{"compound": "NbPd8Pt2Ta", "space_group": "C2/m", "system": "ε_[100] = +3%, uniaxial", "method": "HSEsol+SOC", "density of states within about 0.4 eV of the Fermi energy [states/eV per atom]": 0.421}
{"compound": "Ca4Cd4Ge3Si", "space_group": "I4mm", "method": "r2SCAN+D3(BJ)-ATM", "remark": "doubtful", "density of states within about 0.4 eV of the Fermi energy [states/eV per atom]": 0.181}
{"compound": "In5La2Rh4Zn", "space_group": "Cmmm", "method": "HSE06", "remark": "doubtful", "density of states within about 0.4 eV of the Fermi energy [states/eV per atom]": 0.494}
{"compound": "CrAuSe4", "space_group": "P2/m", "method": "LDA", "density of states within about 0.4 eV of the Fermi energy [states/eV per atom]": 0.282, "largest atomic spin magnetic moment [Bohr magnetons]": 2.743}
{"compound": "CdGa3In2Sr2Zn2", "space_group": "C2", "method": "PBEsol", "density of states within about 0.4 eV of the Fermi energy [states/eV per atom]": 0.339, "frequency of the highest optical mode at Γ in the computed cell [cm-1]": 224.9, "E_mix (ref. SrZnInGa2 and SrZnInCd2, both Imm2) [meV per atom]": 11.61}
{"compound": "TiSnS3Se", "space_group": "C2/m", "method": "r2SCAN", "density of states within about 0.4 eV of the Fermi energy [states/eV per atom]": 0.150}
{"compound": "Co5In3", "space_group": "Im-3m", "method": "HSE06", "density of states within about 0.4 eV of the Fermi energy [states/eV per atom]": 0.287, "spin polarization near the Fermi level [%]": -36.56, "largest atomic spin magnetic moment [Bohr magnetons]": 2.114}
{"compound": "As4O4Se3", "space_group": "Amm2", "method": "r2SCAN+D3(BJ)", "density of states within about 0.4 eV of the Fermi energy [states/eV per atom]": 0.072}
{"compound": "Nb5S6Ta", "space_group": "P-31m", "system": "biaxially strained by +2% in the (0001) plane", "method": "PBEsol", "density of states within about 0.4 eV of the Fermi energy [states/eV per atom]": 0.609, "direction-averaged in-plane stress σip (positive for tension) [GPa]": 5.843}
{"compound": "B2HfZr2", "space_group": "C2/m", "method": "PBEsol", "remark": "doubtful: it relaxed to a cell whose proportions differ from the given one's by over 8%", "density of states within about 0.4 eV of the Fermi energy [states/eV per atom]": 0.642, "frequency of the highest optical mode at Γ in the computed cell [cm-1]": 567.4}
{"compound": "NiRh5", "space_group": "P4/mmm", "method": "vdW-DF2", "density of states within about 0.4 eV of the Fermi energy [states/eV per atom]": 1.828}
{"compound": "Al3Cu3Hf3Ir2Ni", "space_group": "Imm2", "method": "PBEsol", "density of states within about 0.4 eV of the Fermi energy [states/eV per atom]": 0.502, "isotropic shear modulus μ (Hill approximation) [GPa]": 41.95, "Hill Young's modulus EH [GPa]": 116.6, "frequency of the highest optical mode at Γ in the computed cell [cm-1]": 305.0, "E_mix (ref. HfIrCuAl and HfNiCuAl, both F-43m) [meV per atom]": 2.070, "Poisson's ratio νH in the Hill approximation": 0.390}
{"compound": "half-Heusler HfRuSb", "method": "HSE06", "density of states within about 0.4 eV of the Fermi energy [states/eV per atom]": 0.873}
{"compound": "As2CuSn", "space_group": "I-42d", "method": "HSE06", "density of states within about 0.4 eV of the Fermi energy [states/eV per atom]": 0.408, "frequency of the highest optical mode at Γ in the computed cell [cm-1]": 220.3}
{"compound": "OPt2S", "space_group": "Fmmm", "method": "rSCAN", "density of states within about 0.4 eV of the Fermi energy [states/eV per atom]": 0.152}
{"compound": "AlB2Fe2 MAB phase", "method": "LDA", "density of states within about 0.4 eV of the Fermi energy [states/eV per atom]": 0.430, "spin polarization near the Fermi level [%]": -12.76, "largest atomic spin magnetic moment [Bohr magnetons]": 1.419, "experiment": "ordered moment 1.3 μB (for Fe, 8 K, neutron powder diffraction)"}
{"compound": "AlSe4Ta", "space_group": "P2/c", "method": "r2SCAN", "density of states within about 0.4 eV of the Fermi energy [states/eV per atom]": 0.139}
{"compound": "Al3GaPt4", "space_group": "Im-3m", "method": "r2SCAN", "density of states within about 0.4 eV of the Fermi energy [states/eV per atom]": 0.322, "frequency of the highest optical mode at Γ in the computed cell [cm-1]": 272.7}
{"compound": "Li4Ta3W3", "space_group": "Amm2", "method": "r2SCAN", "density of states within about 0.4 eV of the Fermi energy [states/eV per atom]": 0.761, "frequency of the highest optical mode at Γ in the computed cell [cm-1]": 409.9}
{"compound": "Ta2ZrCN2", "space_group": "Pm", "method": "r2SCAN", "density of states within about 0.4 eV of the Fermi energy [states/eV per atom]": 0.424, "frequency of the highest optical mode at Γ in the computed cell [cm-1]": 725.5}
{"compound": "Bi4Hg2SiSn", "space_group": "I-4", "method": "LDA", "density of states within about 0.4 eV of the Fermi energy [states/eV per atom]": 0.239}
{"compound": "Al3FeMnZn", "space_group": "I4/mmm", "method": "PBEsol", "density of states within about 0.4 eV of the Fermi energy [states/eV per atom]": 0.743, "spin polarization near the Fermi level [%]": -52.54, "isotropic shear modulus μ (Hill approximation) [GPa]": 67.70, "Hill Young's modulus EH [GPa]": 174.5, "c11 [GPa]": 267.2, "c12 [GPa]": 57.97}
{"compound": "Nb6IrPt", "space_group": "Pm-3", "method": "TASK", "density of states within about 0.4 eV of the Fermi energy [states/eV per atom]": 0.802}
{"compound": "GePd4Si", "space_group": "Imma", "method": "PBEsol", "density of states within about 0.4 eV of the Fermi energy [states/eV per atom]": 0.198}